triclinic Ag2Zn2SiO5 (P1) was studied in DFT-r2SCAN, where its enthalpy of formation equals -1.56 eV per atom. tetragonal Co2Al2S5 (I-4m2) was studied in r2SCAN+rVV10, where its enthalpy of formation equals -0.90 eV per atom. Within DFT-r2SCAN, a (120)-oriented orthorhombic NaAlTe2 surface (Pmc2_1) is found to have a surface formation energy of 0.24 J m-2. rhombohedral MnBe3 (R-3m) was studied in DFT-r2SCAN, where its total magnetic moment per atom equals 0.00 Bohr magnetons per atom. trigonal ScGa2N3 (P3m1) was studied in DFT-r2SCAN (remark: the magnetic order is undecided), where its total magnetic moment per atom equals 0.01 Bohr magnetons per atom. Within r2SCAN+rVV10, SrNb2O5 (P21) is found to have a calculated band gap E_g of 0.00 eV. orthorhombic RhAs4 (I222) was studied in r2SCAN+rVV10, where its calculated band gap E_g equals 0.00 eV. Within r2SCAN+U, monoclinic SrCo2GeO6 (C2/m) is found to have a total magnetic moment per atom of 0.00 Bohr magnetons per atom. rhombohedral Sr5Ni2Pd11 (R-3m) was studied in DFT-r2SCAN, where its bulk modulus K equals 96 GPa. Within r2SCAN+rVV10, monoclinic GdZrO4 (C2/m) is found to have a total magnetic moment per atom of 0.00 Bohr magnetons per atom. Within DFT-r2SCAN, rhombohedral Mg3Ru2In5 (R-3m) is found to have a volume per atom of 23.6 Å³/atom. monoclinic Ag2CuSbO4 (P2_1/c) was studied in r2SCAN+rVV10, where its ρ_calc equals 7.75 g/cm³, its decomposition energy (negative if stable) equals 61 meV per atom and its E_coh per atom equals 3.97 eV per atom. Within r2SCAN+rVV10, trigonal Cd6TeSe5 (P3m1) is found to have a ρ_calc of 5.64 g/cm³, a decomposition energy (negative if stable) of 10 meV per atom and an E_coh per atom of 2.68 eV per atom. Within DFT-r2SCAN, FeBe3 (P3m1) is found to have a calculated band gap E_g of 0.00 eV. Ba2AsN3 (Cmcm) was studied in diffusion Monte Carlo on cohesion (with LDA's fixed nodes, against r2SCAN), where its cohesive energy correction ΔE_coh from diffusion quantum Monte Carlo equals -0.06 eV per atom. CuMoO4 (P21) was studied in r2SCAN+U, where its volume per atom equals 11.6 Å³/atom. In the lab, CuMoO4 (P-1) shows a volume of 12.68 Å³/atom (diffraction).